First-principles data

Task: estimate the MS2 result for L12 TiIr3 (Pm-3m) (-1% biaxial strain in the (111) plane).
Answer: volume 13.8 Å3/atom
Experiment gives unstrained TiIr3 (Pm-3m) a volume of 14.21 Å³/atom (diffraction).

Task: estimate the r²SCAN result for trigonal BiSrAsO6 (#149) (-1.2% (0001) biaxial strain).
Answer: strain energy 3.735 meV per atom and mean in-plane stress σ_∥ (positive = tensile) -3.536 GPa